Computed values

At the MACE-MPA-0 (machine-learned potential) level, Sn₂CdBr₆ in P3̄1m, trigonal (remark: doubtful: it includes the strain energy of another functional's geometry) shows a formation energy from the elements of -0.95 eV atom⁻¹.

At the LDA level, Mn₂CoPb in F4̄3m, cubic shows a net spin moment of 1.92 μB per atom.

At the rVV10 level, C₁₈H₁₀F₂N₂ in P2₁/c, monoclinic shows a G_VRH of 4.33 GPa, an aggregate Young's modulus Y (VRH) of 11.80 GPa and a Poisson's ratio (Voigt–Reuss–Hill average) of 0.363.

At the r2SCAN level, Hg₅S₂Se₂Te in C2/m, monoclinic shows a mean Hg-site bond distance (CN = 6) of 2.897 Å.

At the r2SCAN level, CrCoPt₆ in P4mm, tetragonal (+1% biaxial strain in the (001) plane) shows a calculated band gap of 0.00 eV.

According to HSE06, ordered In₀.₇₅Al₀.₂₅P in R3̄m, rhombohedral (remark: doubtful: it includes the strain energy of another functional's geometry) has a formation energy from the elements of -0.08 eV atom⁻¹.

At the r2SCAN level, Ni2PdIn4 in R-3m shows a formation energy from the elements of -0.18 eV atom⁻¹.

At the HSE06+D3 level, ordered AlTe₀.₅Se₀.₅ in P3m1, trigonal shows an elastic constant C33 of 18.01 GPa, an elastic constant C44 of 4.60 GPa and a Poisson's ratio (Voigt–Reuss–Hill average) of 0.239.

According to rev-vdW-DF2, V₂Nb₂S₅Se₃ in Pm, monoclinic (spins ferromagnetic) has a density of states N(E) averaged over approximately EF ± 0.4 eV of 0.595 states/eV per atom, a spin polarization near the Fermi level of 11.13 % and a largest on-site spin moment of 0.789 μB.

According to PET-OMat-S (machine-learned potential), SrAl2O4 in P21 (-1% biaxial strain in the (010) plane) has an atomic volume of 14.0 Å³/atom. As measured, unstrained SrAl2O4 (P21) has a volume of 13.71 Å³/atom (diffraction).

At the PET-OMat-S (machine-learned potential) level, Ir3Au2 in R-3m shows a bulk modulus B of 231 GPa.

According to HSE06, Sr₃SnSe in Pm3̄m, cubic has a calculated Eg^dir of 0.340 eV.

According to PBEsol, LuPt₂Al in Fm3̄m, cubic has a calculated band gap of 0.00 eV.

At the rev-vdW-DF2 level, HgCl₂ (corrosive sublimate) in R3̄m, rhombohedral (on the lattice of CdCl2) shows an elastic constant C33 of 31.85 GPa, an elastic constant C44 of 5.57 GPa and a Poisson's ratio (Voigt–Reuss–Hill average) of 0.378.

According to HSE06, Cu₃In in Pmmn, orthorhombic has a density of states N(E) averaged over approximately EF ± 0.2 eV of 0.282 states/eV per atom.

According to r2SCAN, CoPdNi₄ in C2/m, monoclinic (+3% uniaxial strain along [100]) has a density of states N(E) averaged over approximately EF ± 0.2 eV of 0.970 states/eV per atom, a spin polarization near the Fermi level of -71.24 %, a largest on-site spin moment of 2.067 μB, an energy difference ΔE with respect to the unstrained lattice of 4.938 meV/atom and a uniaxial stress (tension positive) of 4.730 GPa.

At the r2SCAN level, Ga₅ScN₆ in Pmm2, orthorhombic (on the lattice of Ga5AlN6) shows a Debye temperature (elastic) of 565.8 K.

According to r2SCAN, Ge₃Si₄C₃ in R3m, rhombohedral (on the lattice of Sn3Si4C3) (remark: doubtful) has a density of states N(E) averaged over approximately EF ± 0.2 eV of 0.077 states/eV per atom.

At the CHGNet 0.3.0 (machine-learned potential) level, VCr₂GaO₆ in R3, rhombohedral (remark: not the ground state) shows an elastic constant C44 of 59.26 GPa, a Poisson's ratio (Voigt–Reuss–Hill average) of 0.345, a longitudinal sound velocity vl (polycrystalline) of 6.668 km s⁻¹, a transverse elastic wave velocity in the polycrystal of 3.247 km s⁻¹ and a Debye temperature (elastic) of 498.1 K.

According to PBEsol, MoWCoNi2Si4 in C2 has a density of states N(E) averaged over approximately EF ± 0.4 eV of 0.518 states/eV per atom.

At the r2SCAN level, Cr₂C (dichromium carbide) in I4/mcm, tetragonal shows an atomic volume of 8.9 Å³/atom.

According to SevenNet-l3i5 (machine-learned potential), TiPt in R3̄m, rhombohedral has a ΔE (vs. Pmma phase) of 292.2 meV/atom.

At the r2SCAN level, LiNi2Al in P4/mmm (on the lattice of MgNi2Al) shows a mean nearest-neighbour distance of 2.512 Å and a mean Li-site bond distance (CN = 14) of 2.769 Å.

At the r2SCAN+D3(BJ) level, CH₃Cl₃Sn in Pnma, orthorhombic (+1.2% shear strain between [001] and [010]) (remark: doubtful) shows a directionally averaged hole effective mass (harmonic mean) of 1.427 m_0.